Computed values

α-BaZn2As2; DFT-HSE06; theoretical smallest direct gap 0.73 eV; theoretical electronic band gap Eg with SOC included 0.66 eV [observed: BaZn2As2 (tetragonal ThCr2Si2-type (beta), I4/mmm): band gap = 0.23 eV (ceramic, four-probe dc conductivity)]